crystal & space group & system & method & remark & workfunction [eV] & experiment \\
\hline
CuCrS2 & R3m & (11-20) surface, 3.5 Å film & PBEsol & - & 4.84 & - \\
Na-Bi compound NaBi & - & (110) film, about 12 Å thick ({100} on the underlying cubic axes), with Cd for the outermost Na & r2SCAN & - & 4.38 & - \\
Mg-Ag-Cd compound Mg$_{4}$Ag$_{5}$Cd & P4/mmm & (110) surface plane, 7.1 Å film & r2SCAN+rVV10 & - & 4.16 & - \\
Ni3Sn-type MoRh$_{3}$ (0001) surface & - & 8.7 Å film & PBE & - & 5.12 & - \\
Fe2Co2Ni & C2/m & (001) surface, 5.5 Å film & PBE & - & 4.12 & - \\
YRu2P2 & I4/mmm & (100) surface, 10.0 Å film & PBE & - & 4.16 & - \\
tin copper oxide SnCuO$_{2}$ & - & sheet & BLYP & doubtful & 4.98 & - \\
delta-WN (11-20) surface & P-6m2 & 8.5 Å film & r2SCAN & - & 4.49 & WN (phase not stated): work function = 5 eV (capacitor top electrode material) \\
molybdenum sulfide MoS$_{2}$ & - & point defect As$_\text{S}$ in a sheet, 1 in 24 & optB88-vdW & - & 6.04 & - \\
Ta2VC3 & Immm & (010) surface, 4.4 Å film & PBEsol & - & 3.60 & - \\
Os-Rh-Al compound OsRhAl$_{2}$ & Fm-3m & (110) surface plane, 12.7 Å film & r2SCAN+SOC & - & 4.87 & - \\
Ba-Mg-Tl compound BaMg$_{2}$Tl & Fm-3m & (110) surface plane, 8.1 Å film & PBEsol & - & 3.13 & - \\
Ti-Ru-Ni-Al compound TiRuNiAl & P4mm & (110) surface plane, 8.7 Å film & PBE & - & 4.50 & - \\
Zr$_{2}$Se$_{3}$Te & Cm & sheet, 1 layer & PBE+D3(BJ) & - & 4.96 & - \\
rock-salt HfC & Fm-3m & (001) surface, 11.5 Å film & PBE & - & 4.16 & HfC (Fm-3m): work function = 3.4 eV \\
Pd-Sn compound PdSn$_{4}$ & Ccce & (110) surface plane, 8.4 Å film & PBEsol & - & 4.27 & - \\
WSSe & P3m1 & sheet, 4 layers & PBE+SOC & doubtful & 3.41 & - \\
calcium antimonide CaSb$_{2}$ & Cmcm & (100) surface plane, 9.1 Å film & r2SCAN & - & 3.67 & - \\
Ta-Co-Al compound TaCo$_{2}$Al & P4/mmm & (110) surface plane, 5.9 Å film & PBEsol & - & 4.53 & - \\
Ti-Al compound TiAl$_{2}$ & - & (010) film, about 12 Å thick, with Ir for the outermost Al & PBE & - & 3.51 & - \\
magnesium zinc oxide Mg$_{3}$Zn$_{2}$O$_{5}$ & C2/m & (100) surface plane, 17.3 Å film & PBEsol & - & 5.17 & - \\
W2MoSi6 & C222 & (001) surface, 19.8 Å film & r2SCAN+D3(BJ) & - & 4.15 & - \\
NiMoP2 & P63/mmc & (10-10) surface, 14.5 Å film & optB88-vdW & - & 4.94 & - \\
bcc Fe & Im-3m & (001) surface, 12.6 Å film & PBE & - & 3.58 & work function = 4.67 eV ((001) face) \\